First-principles data

Crystal  Symmetry  Case  Method  Remark  Result  lab value
BiSbSe2Te  -  sheet, two layers, turned 180°, Se over Se  rVV10  -  calculated minimum direct energy gap 0.780 eV  -
tantalum niobium antimonide (TaNbSb4)  P2/m  1/1 superlattice  PET-OMAD-S (machine-learned potential)  -  Voigt–Reuss–Hill shear modulus 68.30 GPa; Young's modulus E in the Hill approximation 168.2 GPa; Voigt-Reuss-Hill Poisson ratio ν_VRH 0.232; longitudinal sound velocity vl (polycrystalline) 4.537 km/s; transverse sound velocity vt of the polycrystalline aggregate 2.681 km/s; Debye temperature ΘD from the average sound velocity 314.8 K  -
intermetallic CoNiPtCu3  P3m1  2/2 superlattice  DFT-PBEsol  doubtful  net magnetization 0.36 Bohr magnetons per atom  -
intermetallic RuFe2  Fmmm  -  MACE-MPA-0 (machine-learned potential)  -  formation energy 0.17 eV per atom  -
cesium rubidium copper sulfide (CsRbCu2S4)  C2/m  2/2 superlattice  DFT-r2SCAN  -  calculated density 2.913 g/cm³; average nearest-neighbor distance 2.506 angstrom; unit cell dimension a 13.51 angstrom; lattice parameter b 6.018 angstrom; lattice constant c 13.29 angstrom; lattice angle β of the conventional cell 90.02 degrees  -
cadmium magnesium selenide (CdMg3Se4)  Cm  -  DFT-PBEsol  -  electron band mass 0.16 mₑ  -
MoSSe  -  atomically thin sheet, bilayer, parallel stacking, S above a hollow site  PBE+D3(BJ)  -  bilayer binding energy 0.516 J/m2  -
TiSnSe2S2  P3m1  2/2 superlattice  SevenNet-l3i5+D3(BJ) (machine-learned potential)  -  c44 8.17 GPa; ω_max(Γ) of the simulation cell 324.8 cm⁻¹; Voigt-Reuss-Hill Poisson ratio ν_VRH 0.303  -
niobium sulfide (NbS2)  -  atomically thin sheet, two monolayers stacked with a 180° twist, sulfur above niobium  DFT (LDA)  -  density of states within about 0.2 eV of the Fermi energy 0.855 states/eV per atom; bilayer binding energy 0.259 J/m2  -
Sc2TaVAl2As2  Pm  2/2 superlattice  DFT-PBEsol  -  formation energy -0.46 eV per atom  -
CsCl-type KCl  -  -  PET-OMAD-S (machine-learned potential)  -  Voigt–Reuss–Hill shear modulus 11.32 GPa; Young's modulus E in the Hill approximation 28.86 GPa; c11 50.46 GPa; c12 6.71 GPa; c44 7.05 GPa; Voigt-Reuss-Hill Poisson ratio ν_VRH 0.274  KCl (Fm-3m): shear modulus = 9.51 GPa (isotropic average of measured elastic constants), Young's modulus = 24 GPa (single crystal, 298 K, forged), Poisson's ratio = 0.259 (298.15 K)
intermetallic LuZr  P-3m1  4/4 superlattice  DFT-PBE  -  calculated energy band gap 0.00 eV  -
strontium zirconium titanium oxide (Sr2ZrTiO6)  P4/mmm  2/2 superlattice  DFT-PBE  -  electron band mass 0.65 mₑ  -
AlAsS2Se2  P-4  -  DFT (LDA)  -  electron band mass 0.69 mₑ  -
MoSe2  -  sheet, two layers, turned 180°, Se over a hollow  DFT (LDA)  -  bilayer binding energy 0.169 J/m2  -
intermetallic AlInMnNi  P4/mmm  2/2 superlattice  DFT-PBE  -  formation energy -0.18 eV per atom  -
bismuth telluride (Bi2Te3)  -  atomically thin sheet, bilayer, parallel stacking, Te over Bi  rSCAN  -  E_vac − E_VBM 5.23 eV  -
Ga2SeS  -  atomically thin sheet  SevenNet-l3i5+D3(BJ) (machine-learned potential)  -  formation energy -0.58 eV per atom  -
lanthanum yttrium scandium oxide (LaYSc2O6)  P-6m2  2/2 superlattice  PW91  doubtful: the result may have an error that comes from the set-up or the analysis  electron band mass 1.01 mₑ  -
intermetallic NiFe2Co  P-6m2  -  DFT-r2SCAN  -  net magnetization 2.06 Bohr magnetons per atom  -
ZrSnSe2S2  P2/m  2/2 superlattice  r2SCAN+rVV10  doubtful: it includes the strain energy of another functional's geometry  formation energy -1.05 eV per atom  -
Al2SbAs  P-4m2  1 + 1 superlattice  DFT-PBEsol  -  average volume per atom 26.7 Å³ per atom  -
GeBrI  -  atomically thin sheet, bilayer, parallel stacking, I over Ge  DFT (LDA)  doubtful  E_vac − E_VBM 6.68 eV  -
Cd2Pb2SSeTe2  P1  2 + 2 superlattice  MACE-MPA-0 (machine-learned potential)  -  Voigt–Reuss–Hill shear modulus 10.91 GPa; Young's modulus E in the Hill approximation 28.68 GPa  -